DFT results

MnCoNi₆ in P4/mmm by DFT (PBEsol) (remark: doubtful: it includes the strain energy of another functional's geometry) -> formation energy from the elements -0.02 eV/atom
WSeTe, sheet by DFT (PBEsol) (remark: without LO-TO splitting) -> maximum zone-center phonon frequency (no LO-TO splitting) 276 cm⁻¹
BAlSbAs in Cm by PET-MAD-S 1.6 (machine-learned potential) -> V/N 20.8 Å³ per atom
SrFe₂P₄O₁₄ in P1̄ by DFT (PBEsol) (remark: not the ground state) -> maximum first-shell Fe–neighbour separation r_max 2.118 Å
CdHg₂Zn₃O₆ in Cm, (100) biaxial strain, ε = +3% by DFT (LDA) -> V/N 14.0 Å³ per atom
NiBiSbTe₄, nanosheet by DFT (PBEsol) (remark: doubtful) -> vacuum work function 4.25 eV
M'-type yttrium tantalate, (010)-plane biaxial strain: +2.4%, cell clamped out of plane by DFT (PBEsol) -> nearest-neighbor distance averaged over all atoms 2.000 Å, minimum distance from Ta to its nearest neighbors 1.888 Å, maximum first-shell Ta–neighbour separation r_max 2.208 Å
Be₄Te₃Se in P4̄3m by revTPSS -> V/N 21.1 Å³ per atom
Mo4S4SeTe3 in Pm by r2SCAN+D3(BJ) -> minimum distance from Se to its nearest neighbors 2.539 Å, maximum first-shell Se–neighbour separation r_max 2.545 Å
sodium oxide in Pn3̄m by DFT (PBEsol) -> V/N 21.0 Å³ per atom [lab value: Na2O (Fm-3m): volume 14.25 Å³/atom (diffraction)]
tungsten disulfide, nanosheet, both in-plane lattice constants changed by +2% by revPBE -> minimum optical phonon frequency ω_min at the Γ point (imaginary modes negative) 277.6 cm⁻¹
SnPb₂S₃ in Immm by DFT (PBEsol) -> V/N 25.0 Å³ per atom
GeSiC₂ in P6̄m2, (0001)-plane biaxial strain: +1.5%, cell clamped out of plane by PBE+D3(BJ) -> E_strain 12.05 meV atom⁻¹, ⟨σ_∥⟩ (tension positive) 8.609 GPa
Fe₂Ru₃Ni₃ in Pmmm, uniaxial strain ∥ [010]: -2.4% by DFT (PBEsol) -> maximum first-shell Ni–neighbour separation r_max 2.588 Å, mean transverse normal strain 0.928 %
γ-TiAl in P4/mmm by DFT (PBEsol) -> Θ_D (elastic) 564.2 K
InVSe₄ in P2₁/c by DFT (PBEsol) -> V/N 21.1 Å³ per atom
Co₂NiCu in R3m, (101̄0) biaxial strain, ε = +2.4% by DFT (PBEsol) -> lattice strain Δd/d_0 of the (101̄0) planes -1.737 %
CdCoO₃ in P4/mmm, relaxed from P4/mmm by DFT (PBEsol) -> formation energy from the elements -0.77 eV/atom
Mg2CdZnS4 in Cm by DFT (LDA) -> electron band mass 0.19 m0
wurtzite zinc sulfide in P6₃mc, (0001) biaxial strain, ε = -2.4% by DFT (PBEsol) -> unit cell dimension a 3.693 Å, cell length c 6.306 Å, mass per unit volume 4.346 g/cm^3, nearest-neighbor distance averaged over all atoms 2.293 Å, minimum distance from Zn to its nearest neighbors 2.293 Å, maximum first-shell Zn–neighbour separation r_max 2.310 Å [lab value: unstrained ZnS (wurtzite 2H, P63mc): a = 3.81, c = 6.24 Å, density 4.09 g/cm³ (X-ray density)]
WMoTe₄ in P3̄m1 by rev-vdW-DF2 -> unit cell dimension a 3.535 Å, cell length c 28.17 Å, mass per unit volume 8.607 g/cm^3, nearest-neighbor distance averaged over all atoms 2.734 Å
Al₃B₅N₈ in Imm2, under 1.5 GPa pressure by DFT (r2SCAN) -> electron band mass 0.86 m0
Zn4S2SeTe in P3m1 by Stillinger-Weber (force field) -> G_Hill 35.98 GPa, polycrystalline Young's modulus (Hill) 96.19 GPa, stiffness matrix element C11 168.6 GPa, stiffness matrix element C12 84.75 GPa, stiffness matrix element C13 64.40 GPa, stiffness matrix element C33 131.6 GPa
sodium sulfide in P6₃/mmc by PBEsol+D3(BJ) -> V/N 18.4 Å³ per atom [lab value: Na2S (Fm-3m): volume 23.39 Å³/atom (diffraction)]
CaAl₂HfO₆ in Imm2, under 12 GPa pressure by WC -> theoretical smallest direct gap 4.112 eV
ZrWB₄ in P6̄m2 by DFT (PBE) -> V/N 10.1 Å³ per atom
In₅GaTe₂Se₄ in P3m1, uniaxial strain ∥ [112̄0]: +1.5% by PBE+D3(BJ) -> mean transverse normal strain -0.429 %
Cu2InScO4 in P-3m1 by DFT (PBE) -> V/N 13.5 Å³ per atom
MgCd2Se3 in Imm2 by PBE0@PBE -> theoretical E_g 2.74 eV
Na3LiCl4 in P-43m by PET-OMAD-S (machine-learned potential) -> bulk modulus B 19 GPa
Lu₂F₃Cl₃ in P6̄m2 by DFT (PBEsol) (remark: doubtful) -> m_h* (harmonic average over directions) 1.020 m0
In₃Na₅O₄ in Pmm2 by revPBE -> V/N 19.7 Å³ per atom